Calculated properties

Q: What does PBE give for the (11-20) face of CuPt-ordered Al0.5Ga0.5As (6.0 Å thick film)?
A: The E_vac − E_CBM is 4.92 eV.

Task: estimate the r2SCAN+rVV10 result for a nanosheet of ordered W0.5Mo0.5O3 (#26) (3L) (remark: doubtful).
Answer: E_vac − E_CBM 8.55 eV

Q: What does LDA give for the (11-20) face of ordered Mg0.5Cd0.5Te (#156) (9.3 Å thick film)?
A: The E_vac − E_CBM is 3.78 eV.

Task: estimate the PBE result for the (100) face of BaSrTiO4 (barium strontium titanium oxide) (#107) (5.9 Å thick film).
Answer: E_vac − E_CBM 1.74 eV

Task: estimate the RPBE result for the (110) face of ordered Hf0.5Zr0.5O2 (#88) (5.4 Å thick film).
Answer: E_vac − E_CBM 2.18 eV

Q: What does HSE06 give for the (11-20) face of GaAlPSb (#156) (4.1 Å thick film)?
A: The E_vac − E_CBM is 3.62 eV.

Task: estimate the LDA result for the (10-10) face of B4 MgS (7.0 Å thick film).
Answer: E_vac − E_CBM 3.43 eV

Q: What does HSE06 give for the (111) surface of cubic Ag2O (Pn-3m) (10.9 Å film)?
A: The E_vac − E_CBM is 4.21 eV.

Q: What does PBE0@PBE give for the (110) face of beta-cristobalite SiO2 (#122) (10.7 Å thick film)?
A: The E_vac − E_CBM is 3.66 eV.
As measured, SiO2 (phase not stated) has an electron affinity of 0.9 eV.

Q: What does RPBE give for the (001) face of cotunnite-type SrH2 (10.8 Å thick film)?
A: The E_vac − E_CBM is 1.25 eV.

Q: What does PBEsol give for a nanosheet of ordered GeTe0.75Se0.25?
A: The E_vac − E_CBM is 3.45 eV.

Q: What does PBE0@PBE give for the (11-20) face of LiInO2 (lithium indium oxide) (#166) (6.4 Å thick film)?
A: The E_vac − E_CBM is 3.38 eV.

Q: What does rev-vdW-DF2 give for a nanosheet of Hf2SnS6 (hafnium tin sulfide) (#12) (1-layer)?
A: The E_vac − E_CBM is 5.66 eV.

Task: estimate the PBE result for the (010) surface of GeSi2N4 (P21/m) (6.0 Å film).
Answer: E_vac − E_CBM 4.61 eV

Task: estimate the HSE06@PBE result for a sheet of Bi2Te2Se (remark: doubtful).
Answer: E_vac − E_CBM 4.23 eV

Task: estimate the HSE06@PBE result for the (100) surface of Si2CN4 (Aea2) (8.3 Å film).
Answer: E_vac − E_CBM 2.35 eV

Q: What does r2SCAN give for a nanosheet of 3R-MoSSe (2L) (remark: doubtful)?
A: The E_vac − E_CBM is 5.03 eV.

Q: What does PBE give for the (11-20) face of LiCuHBr (#160) (5.6 Å thick film)?
A: The E_vac − E_CBM is 2.76 eV.

Q: What does PBEsol give for the (010) face of BaSrZn2O2S2 (#38) (7.7 Å thick film)?
A: The E_vac − E_CBM is 2.68 eV.

Q: What does LDA give for the (100) face of beta-Ga2O3 (#12) (17.9 Å thick film)?
A: The E_vac − E_CBM is 5.20 eV.
As measured, it has an electron affinity of 4 eV (single crystal, (100) face, photoemission spectroscopy).

Task: estimate the LDA result for a sheet of WS2 (P63/mmc) (3 layers).
Answer: E_vac − E_CBM 4.27 eV
As measured, WS2 (R3m) has an electron affinity of 3.62 eV (film, 1 layer, inverse photoemission with UPS).

Q: What does PBE+D3(BJ) give for a nanosheet of Bi2Sb2Se3S3 (#8) (2L) (remark: doubtful)?
A: The E_vac − E_CBM is 5.29 eV.

Task: estimate the PBEsol result for the (100) face of In2GaAs3 (indium gallium arsenide) (#44) (8.4 Å thick film).
Answer: E_vac − E_CBM 3.98 eV

Q: What does PBE+D3(BJ) give for the (100) face of Rb2S3 (rubidium sulfide) (#36) (14.7 Å thick film)?
A: The E_vac − E_CBM is 3.09 eV.